## Ta2HfSi6 (C222)
LAK results
remark: doubtful: it includes the strain energy of another functional's geometry
ΔHf: -0.4 eV/atom

## orthorhombic MgHg₂ZnTe₄ (Pmm2)
PBE results
remark: doubtful: it includes the strain energy of another functional's geometry
ΔHf: -0.4 eV/atom

## monoclinic Zn₅S₃Se₂ (Cm)
PBEsol results
ΔHf: -0.8 eV/atom

## half-Heusler TaFeSb (F-43m)
LDA results
ΔHf: -0.3 eV/atom

## monoclinic Nb₃W₃Co₆Ni (Cm)
r²SCAN results
remark: doubtful: it includes the strain energy of another functional's geometry
ΔHf: 0.0 eV/atom

## ferroelectric LN (R3c)
MACE-MPA-0 (machine-learned potential) results
ΔHf: -2.6 eV/atom
experiment: formation enthalpy -1342 kJ/mol (rhombohedral, powder, 298 K, oxide melt solution calorimetry with thermochemical cycle)

## TaWS3Se (P3m1)
LDA results
ΔHf: -1.0 eV/atom

## trigonal RuCo₂Si₆ (P-3m1)
MACE-MPA-0 (machine-learned potential) results
ΔHf: -0.4 eV/atom

## WSnTe₄, freestanding sheet
PBE results
remark: doubtful: it includes the strain energy of another functional's geometry
ΔHf: 0.1 eV/atom

## rhombohedral InGaAs₂ (R-3m)
r2SCAN+SOC results
remark: doubtful: it includes the strain energy of another functional's geometry
ΔHf: -0.1 eV/atom

## InSbSeTe₂, freestanding sheet
PBEsol results
remark: doubtful: it includes the strain energy of another functional's geometry
ΔHf: -0.2 eV/atom

## tetrataenite (NiFe)
SevenNet-0 (machine-learned potential) results
ΔHf: -0.1 eV/atom

## monoclinic PbSi₂N₄ (P2₁/m)
PET-OMat-S (machine-learned potential) results
ΔHf: -0.3 eV/atom

## cubic KMgLaTeO₆ (F-43m)
PBE results
ΔHf: -2.2 eV/atom

## rhombohedral ScGaMgO₄ (R3m)
PBE results
ΔHf: -2.7 eV/atom

## trigonal Ti₂WCN₂ (P3m1)
PBE results
remark: doubtful: it includes the strain energy of another functional's geometry
ΔHf: -1.0 eV/atom

## antifluorite magnesium germanide
PBEsol results
ΔHf: -0.3 eV/atom
experiment: formation enthalpy -115 kJ/mol (CaF2 type (C1), 298 K)

## HfZr4C2P3 (R-3m)
TPSS results
remark: doubtful: it includes the strain energy of another functional's geometry
ΔHf: -1.2 eV/atom

## monoclinic Al₆N₅As (Pm)
PET-OMAD-S (machine-learned potential) results
ΔHf: -1.1 eV/atom

## hexagonal HfZrW₂Si₂ (P-62m)
revTPSS results
remark: doubtful: it includes the strain energy of another functional's geometry
ΔHf: -0.6 eV/atom

## trigonal In₂CS (P3m1)
PBE results
ΔHf: 0.2 eV/atom

## trigonal WMoAl₁₀ (P312)
r²SCAN results
remark: doubtful: it includes the strain energy of another functional's geometry
ΔHf: -0.2 eV/atom

## tetragonal lanthanum tantalate (LaTaO₄) (P-4m2)
PBEsol results
ΔHf: -3.0 eV/atom

## V6Co8Ni8Ge7 (Fm-3m)
PBE results
ΔHf: -0.2 eV/atom